Computed values

ZrTiGe2N5 [R3m] was studied in DFT (r2SCAN), where its volume per atom equals 12 Å³ per atom.

Within DFT (r2SCAN), Cs2AgSb [Cmcm] is found to have a volume per atom of 43 Å³ per atom.

Within r2SCAN+rVV10, AgBi3 [Pnma] is found to have a volume per atom of 28 Å³ per atom.

kesterite Ag2ZnSiS4 was studied in DFT (r2SCAN), where its volume per atom equals 21 Å³ per atom.

Within DFT (r2SCAN), TeO3 [C2] is found to have a volume per atom of 13 Å³ per atom. In the lab, TeO3 (R-3c) shows a volume of 11.27 Å³/atom (diffraction).

Sn3BN5 [Pnma] was studied in DFT (r2SCAN), where its volume per atom equals 11 Å³ per atom.

GeBN2Cl [P1] was studied in r2SCAN+rVV10, where its volume per atom equals 17 Å³ per atom.

Within r2SCAN+rVV10, ZnCrTiSe3S [P3m1] is found to have a volume per atom of 20 Å³ per atom.

SrBiNbO5 [P21/c] was studied in DFT (r2SCAN), where its volume per atom equals 17 Å³ per atom.

Ti2NbB6 [P6/mmm] was studied in DFT (r2SCAN), where its volume per atom equals 9 Å³ per atom.

Within DFT (r2SCAN), Ba3Cu2O5 [Immm] is found to have a volume per atom of 16 Å³ per atom.

Within DFT (r2SCAN), FeScGaAlN4 [P-3m1] is found to have a volume per atom of 11 Å³ per atom.

MoZn3 [Pm-3m] was studied in DFT (r2SCAN), where its volume per atom equals 14 Å³ per atom.

SrCu4O3 [I41/amd] was studied in DFT (r2SCAN), where its volume per atom equals 13 Å³ per atom.

Within DFT (r2SCAN), ordered Cs0.875Li0.125Ge [Pa-3] is found to have a volume per atom of 39 Å³ per atom.

Within DFT (r2SCAN), Al4Ge3 [Imm2] is found to have a volume per atom of 22 Å³ per atom.

BaZn3O4 [P6522] was studied in DFT (r2SCAN), where its volume per atom equals 14 Å³ per atom.

YFe5 [F-43m] was studied in DFT (r2SCAN), where its volume per atom equals 14 Å³ per atom. Measurements on YFe5 (P6/mmm) find a volume of 13.90 Å³/atom (diffraction).

V2MoSe6 [P63/mmc] was studied in r2SCAN+rVV10, where its volume per atom equals 21 Å³ per atom.

Nb2FeCo [Fm-3m] was studied in DFT (r2SCAN), where its volume per atom equals 15 Å³ per atom.

CuAsS [Imm2] was studied in DFT (r2SCAN), where its volume per atom equals 19 Å³ per atom. Measurements on CuAsS (Pnma) find a volume of 19.37 Å³/atom (diffraction).

Within DFT (r2SCAN), Ru5B2 [Cm] is found to have a volume per atom of 12 Å³ per atom.

Within DFT (r2SCAN), Ba2NiAs2 [P63/mmc] is found to have a volume per atom of 29 Å³ per atom.

Within r2SCAN+rVV10, HfGeAs2 [P21/m] is found to have a volume per atom of 20 Å³ per atom.